MnHf(BO₃)₂ (C2)
functional: r2SCAN+U
largest atomic magnetic moment: 4.21 Bohr magnetons
net magnetization: 0.00 T
lowest energy among non-FM spin configurations, referenced to FM: -13 meV per magnetic atom

EuAgP (P6₃/mmc)
functional: DFT-PBE
largest atomic magnetic moment: 6.81 Bohr magnetons
net magnetization: 1.22 T
magnitude of the spin polarization at the Fermi level: 100 %
lowest energy among non-FM spin configurations, referenced to FM: 12 meV per magnetic atom

Co2Mn3F10 (C2/m)
functional: PBE+U
remark: the magnetic order is undecided
largest atomic magnetic moment: 4.28 Bohr magnetons
net magnetization: 0.51 T
lowest energy among non-FM spin configurations, referenced to FM: -17 meV per magnetic atom

ScVO(BO₃) (Pnma)
functional: DFT-r2SCAN
largest atomic magnetic moment: 2.09 Bohr magnetons
net magnetization: 0.00 T
lowest energy among non-FM spin configurations, referenced to FM: -83 meV per magnetic atom

ThMgCo4 (F-43m)
functional: DFT-r2SCAN
largest atomic magnetic moment: 1.39 Bohr magnetons
net magnetization: 0.57 T
magnitude of the spin polarization at the Fermi level: 77 %
lowest energy among non-FM spin configurations, referenced to FM: 9.7 meV per magnetic atom

NpIr₂Si₂ (P4/nmm)
functional: DFT-r2SCAN
largest atomic magnetic moment: 3.58 Bohr magnetons
net magnetization: 0.00 T
magnitude of the spin polarization at the Fermi level: 0.0 %
lowest energy among non-FM spin configurations, referenced to FM: -19 meV per magnetic atom

Ba₃CuMn₂O₉ (P6₃/mmc)
functional: DFT-r2SCAN
largest atomic magnetic moment: 2.14 Bohr magnetons
net magnetization: 0.00 T
magnitude of the spin polarization at the Fermi level: 0.0 %
lowest energy among non-FM spin configurations, referenced to FM: -5 meV per magnetic atom

Cs₂CaMnF₆ (P4/mmm)
functional: r2SCAN+U
largest atomic magnetic moment: 4.24 Bohr magnetons
net magnetization: 0.00 T
lowest energy among non-FM spin configurations, referenced to FM: -12.9 meV per magnetic atom

FeCl₂·2H₂O (Immm)
functional: r2SCAN+U+rVV10
largest atomic magnetic moment: 3.40 Bohr magnetons
net magnetization: 0.00 T
lowest energy among non-FM spin configurations, referenced to FM: -38 meV per magnetic atom
measured: FeH4(ClO)2 (C2/m): saturation moment per atom = 0.4722 μB (in a saturating field, 4 K, static-field magnetization)

Mg₂Mn₂AsBr₅ (Cmmm)
functional: r2SCAN+U+rVV10
largest atomic magnetic moment: 4.53 Bohr magnetons
net magnetization: 0.00 T
lowest energy among non-FM spin configurations, referenced to FM: -21.2 meV per magnetic atom

manganese(III) fluoride (MnF₃) (Fd3̄m)
functional: DFT-PBE
largest atomic magnetic moment: 3.33 Bohr magnetons
net magnetization: 0.66 T
magnitude of the spin polarization at the Fermi level: 100 %
lowest energy among non-FM spin configurations, referenced to FM: 26 meV per magnetic atom
measured: MnF3 (monoclinic, C2/c): ordered moment = 4 μB (for Mn, 4.2 K)

Li₂CoFe₃O₈ (P1̄)
functional: r2SCAN+U
largest atomic magnetic moment: 3.98 Bohr magnetons
net magnetization: 0.42 T
lowest energy among non-FM spin configurations, referenced to FM: -76 meV per magnetic atom